DFT results

Task: estimate the r²SCAN+U result for NiVF4 (#113).
Answer: maximum magnetic moment on an individual atom 2.26 μ_B, saturation magnetization 0.00 T and magnetic energy difference ΔE = E_other − E_FM (lowest-energy other order) -20 meV per magnetic atom

Task: estimate the r²SCAN+U result for monoclinic YNiO3.
Answer: maximum magnetic moment on an individual atom 1.48 μ_B, saturation magnetization 0.22 T and magnetic energy difference ΔE = E_other − E_FM (lowest-energy other order) 29 meV per magnetic atom
Experimentally, it has an ordered moment of 1.4 μB (monoclinic distorted perovskite, insulating state, powder, for Ni).

Q: What does DFT (r2SCAN) give for Al2WO5 (#5) (remark: the magnetic order is undecided)?
A: The maximum magnetic moment on an individual atom is 0.75 μ_B, the saturation magnetization is 0.06 T, the absolute spin polarisation at the Fermi level is 36 % and the magnetic energy difference ΔE = E_other − E_FM (lowest-energy other order) is 2 meV per magnetic atom.

Task: estimate the r²SCAN+D4 result for Nb2VTeSe8 (#11).
Answer: maximum magnetic moment on an individual atom 1.27 μ_B, saturation magnetization 0.00 T, absolute spin polarisation at the Fermi level 0.00 % and magnetic energy difference ΔE = E_other − E_FM (lowest-energy other order) -14 meV per magnetic atom

Task: estimate the r²SCAN+U result for Li7Mn20O40 (Cm) (remark: the magnetic order is undecided).
Answer: maximum magnetic moment on an individual atom 3.42 μ_B, saturation magnetization 1.11 T and magnetic energy difference ΔE = E_other − E_FM (lowest-energy other order) 0.0 meV per magnetic atom

Task: estimate the r²SCAN+rVV10 result for ScZr2NbFe8 (#115).
Answer: maximum magnetic moment on an individual atom 2.48 μ_B, saturation magnetization 0.98 T and absolute spin polarisation at the Fermi level 15 %

Task: estimate the DFT (r2SCAN) result for Cu5Co4Se8 (#115).
Answer: maximum magnetic moment on an individual atom 2.24 μ_B, saturation magnetization 0.10 T, absolute spin polarisation at the Fermi level 26 % and magnetic energy difference ΔE = E_other − E_FM (lowest-energy other order) -138.6 meV per magnetic atom

Q: What does DFT (r2SCAN) give for La2Ge (I4/mmm)?
A: The maximum magnetic moment on an individual atom is 0.13 μ_B, the saturation magnetization is 0.06 T and the absolute spin polarisation at the Fermi level is 8 %.

Task: estimate the r²SCAN+rVV10 result for Zn2InCrS5 (P21/c) (remark: the magnetic order is undecided).
Answer: maximum magnetic moment on an individual atom 2.88 μ_B, saturation magnetization 0.19 T and magnetic energy difference ΔE = E_other − E_FM (lowest-energy other order) 0.0 meV per magnetic atom

Q: What does r²SCAN+U give for CrV2O6 (Pc)?
A: The maximum magnetic moment on an individual atom is 2.33 μ_B, the saturation magnetization is 0.52 T and the magnetic energy difference ΔE = E_other − E_FM (lowest-energy other order) is 1 meV per magnetic atom.

Task: estimate the r²SCAN+rVV10 result for MnRh3Sb4 (#53).
Answer: maximum magnetic moment on an individual atom 3.81 μ_B, saturation magnetization 0.00 T, absolute spin polarisation at the Fermi level 0.00 % and magnetic energy difference ΔE = E_other − E_FM (lowest-energy other order) -26 meV per magnetic atom

Q: What does r²SCAN+rVV10 give for PtAlCrSe4 (#10) (remark: the magnetic order is undecided)?
A: The maximum magnetic moment on an individual atom is 2.98 μ_B, the saturation magnetization is 0.00 T, the absolute spin polarisation at the Fermi level is 0.00 % and the magnetic energy difference ΔE = E_other − E_FM (lowest-energy other order) is -2 meV per magnetic atom.